Computed values

crystal	symmetry	method	remark	maximum zone-center phonon frequency (no LO-TO splitting) [cm-1]	experiment
cubic CaF6Zr	Fm-3m, cubic	DFT (r2SCAN)	without LO-TO splitting	629	highest zone-centre phonon = 637 cm⁻¹ (powder, 295 K, micro-Raman)
Ba2NbO6Tl	R-3, rhombohedral	hybrid DFT (HSE06)	without LO-TO splitting	792	-
MgB2O4	Ama2	DFT (r2SCAN)	without LO-TO splitting	1176	-
AuBrI2	P-1, triclinic	r2SCAN+rVV10	without LO-TO splitting	210	-
AgAl5S8	F-43m, cubic	DFT (r2SCAN)	without LO-TO splitting	473	-
monoclinic double perovskite LuO6Sr2Ta	-	DFT (r2SCAN)	without LO-TO splitting	812	-
O3Rh2	C2/m, monoclinic	DFT (r2SCAN)	without LO-TO splitting	594	-
CsF5H4	Fdd2, orthorhombic	DFT (r2SCAN)	without LO-TO splitting	3454	-